Calculated properties

## Pt (110) surface in Fm-3m, 4.2 Å slab
r²SCAN results
work function φ: 5.32 eV
expt.: work function 5.4 eV ((110) face)

## Ba-Mg-Tl compound BaMg2Tl in Fm-3m, (110) face, 10.8 Å slab
r²SCAN results
work function φ: 2.32 eV